DFT results

Calculations on monoclinic AlGaCu₂Se₂S₂ [No. 5] with HSE06 yield a theoretical direct band gap of 2.18 eV and a theoretical band-gap energy (incl. SOC) of 2.16 eV.
With r2SCAN, we obtain for orthorhombic potassium tetrathiophosphate [No. 62] a theoretical direct band gap of 3.36 eV.
Calculations on Ge4TeSe3 [Pmn21] with HSE06 yield a theoretical direct band gap of 0.94 eV and a theoretical band-gap energy (incl. SOC) of 0.82 eV.
With HSE06, we obtain for sellaite (magnesium fluoride) a theoretical direct band gap of 9.47 eV. In the lab, it shows a band gap of 12.4 eV (reflectance).
With HSE06, we obtain for ZnCN2 [R-3m] a theoretical direct band gap of 4.77 eV.
With HSE06, we obtain for Ba2MgMoO6 [Fm-3m] a theoretical direct band gap of 3.51 eV and a theoretical band-gap energy (incl. SOC) of 3.45 eV. Measurements on it find a band gap of 2.7 eV (powder, diffuse reflectance).
Calculations on YSc2N3 [P-3m1] with HSE06 yield a theoretical direct band gap of 1.77 eV and a theoretical band-gap energy (incl. SOC) of 0.90 eV.
Calculations on pyrochlore terbium titanate with HSEsol (remark: 4f levels left out) yield a theoretical direct band gap of 4.56 eV.